Calculated properties

Compound; Space group; Case; Method; Result; experiment
B3 In1 N4; P-43m, No. 215; -; GGA-PBEsol; "unit-cell parameter a 3.994 Å; ρ 5.297 g/cm³; average distance from each atom to its closest neighbor 1.703 Å"; -
P-Ti₃AlC; -; -; GGA-PBEsol; "unit-cell parameter a 4.141 Å; ρ 4.271 g/cm³; average distance from each atom to its closest neighbor 2.242 Å"; a = 4.16 Å (perovskite)
w-BN; P6₃mc, No. 186; -; GGA-PBEsol; "unit-cell parameter a 2.542 Å; length of lattice vector c 4.205 Å; ρ 3.501 g/cm³; average distance from each atom to its closest neighbor 1.560 Å; minimum first-shell distance around N 1.560 Å; longest N–neighbour distance in the first coordination sphere 1.575 Å"; a = 2.55 Å (wurtzite, 300 K), density 3.49 g/cm³ (wurtzite, 296 K)
WGeSi; P4/nmm; -; GGA-PBEsol; "unit-cell parameter a 3.252 Å; length of lattice vector c 8.021 Å; ρ 11.14 g/cm³; average distance from each atom to its closest neighbor 2.596 Å"; -
Ag2 Na1; Fd-3m, No. 227; -; GGA-PBEsol; "unit-cell parameter a 7.851 Å; ρ 6.552 g/cm³; average distance from each atom to its closest neighbor 2.936 Å; minimum first-shell distance around Na 3.255 Å; longest Na–neighbour distance in the first coordination sphere 3.400 Å"; a = 7.95 Å (quoted from Feschotte and Spitz)
antifluorite Ir₂P; -; -; GGA-PBEsol; "unit-cell parameter a 5.533 Å; ρ 16.29 g/cm³; average distance from each atom to its closest neighbor 2.396 Å"; a = 5.54 Å (cubic), density 16.163 g/cm³ (x-ray)
C1 Ge1; R-3m, No. 166; (0001) in-plane biaxial strain of +2.4%; GGA-PBEsol; "unit-cell parameter a 3.298 Å; length of lattice vector c 16.31 Å; ρ 5.490 g/cm³; average distance from each atom to its closest neighbor 1.798 Å; minimum first-shell distance around Ge 2.032 Å; longest Ge–neighbour distance in the first coordination sphere 2.032 Å"; -
Se4 Tl3 V1; I-43m, No. 217; -; r²SCAN; "unit-cell parameter a 7.824 Å; ρ 6.795 g/cm³; average distance from each atom to its closest neighbor 2.624 Å"; -